DFT results

With PBE+D4, we obtain for CsCl(110) surface [Pm-3m] (t_film = 14.0 Å) a CBM depth below vacuum of 0.91 eV.
Calculations on an ultrathin sheet of Si3H (F-terminated in place of the outermost H) with DFT (PBEsol) yield a CBM depth below vacuum of 5.77 eV.
With r2SCAN meta-GGA, we obtain for TaAlO4(001) surface [P2/c] (t_film = 4.9 Å) a CBM depth below vacuum of 3.87 eV.
Calculations on InAl5Sb6(10-10) surface [P31m] (t_film = 13.1 Å) with DFT-LDA yield a CBM depth below vacuum of 4.22 eV.
With rev-vdW-DF2, we obtain for a sheet of orthorhombic GeS [Pnma] (4 layers) a CBM depth below vacuum of 3.80 eV. In the lab, GeS (Pnma) shows an electron affinity of 4.11 eV (photoemission ionisation energy minus band gap).
Calculations on wurtzite BeO(11-20) surface [P63mc] (t_film = 10.8 Å) with PBE0@PBE yield a CBM depth below vacuum of 0.69 eV. When BeO (P63mc) is measured, the electron affinity is 1.5 eV.
Calculations on a sheet of Bi2Te2Se [R-3m] (1 layer) with PBE+D3(BJ) yield a CBM depth below vacuum of 4.42 eV.
With r2SCAN meta-GGA, we obtain for HfSnO4(110) surface [I41md] (t_film = 7.3 Å) a CBM depth below vacuum of 5.14 eV.
With PBE0@PBE, we obtain for PbFCl-type YOCl(100) surface (t_film = 9.8 Å) a CBM depth below vacuum of 1.03 eV.
Calculations on a sheet of SnO with DFT-LDA yield a CBM depth below vacuum of 2.75 eV.
Calculations on ordered Cd0.5Zn0.5S(11-20) surface [R3m] (t_film = 8.0 Å) with WC yield a CBM depth below vacuum of 3.98 eV.
With DFT-LDA, we obtain for LiNbO3-type MgSiO3(11-20) surface (t_film = 7.3 Å) a CBM depth below vacuum of 3.61 eV.
With r2SCAN meta-GGA, we obtain for the (100) surface of BSbO4 [I-4] (7.2 Å film) a CBM depth below vacuum of 3.52 eV.
Calculations on ScKO2(11-20) surface [R-3m] (t_film = 8.0 Å) with DFT-LDA yield a CBM depth below vacuum of 1.38 eV.
Calculations on an ultrathin sheet of SrPSe3 with DFT (PBEsol) yield a CBM depth below vacuum of 3.68 eV.
With vdW-DF-C09, we obtain for a thin film exposing the (110) face of GaP (thickness ~8 Å, N replacing the outermost P atoms) a CBM depth below vacuum of 4.89 eV.
Calculations on an ultrathin sheet of WSeTe [Pm] (2 layers thick) with PBE+D3(BJ) yield a CBM depth below vacuum of 3.65 eV.
With rev-vdW-DF2, we obtain for a sheet of Sn2SSe [Pmc21] (2 layers) (remark: doubtful) a CBM depth below vacuum of 3.57 eV.
With DFT (PBE), we obtain for the (010) surface of ZrTiO4 [P21212] (10.3 Å film) a CBM depth below vacuum of 3.80 eV.
With DFT (PBEsol), we obtain for tetragonal TiSrO3(100) surface [I4/mcm] (t_film = 8.2 Å) (remark: doubtful: the cells may differ in a second way, such as a distortion that only some of them made, so their differences needn't come from the stated change) a CBM depth below vacuum of 3.75 eV. In experiments on TiSrO3 (perovskite, Pm-3m), the electron affinity is 4.1 eV (single crystal).
With DFT (PBEsol), we obtain for an ultrathin sheet of GaSe a CBM depth below vacuum of 3.79 eV.
With r2SCAN meta-GGA, we obtain for an ultrathin sheet of ordered PbSe0.625S0.375 a CBM depth below vacuum of 2.80 eV.
With optB88-vdW, we obtain for the (010) surface of BaH2 [Pnma] (6.2 Å film) a CBM depth below vacuum of 1.33 eV.
Calculations on a thin film exposing the (110) face of SrS (slab thickness of about 8 Å) with HSE06@PBE yield a CBM depth below vacuum of 1.68 eV.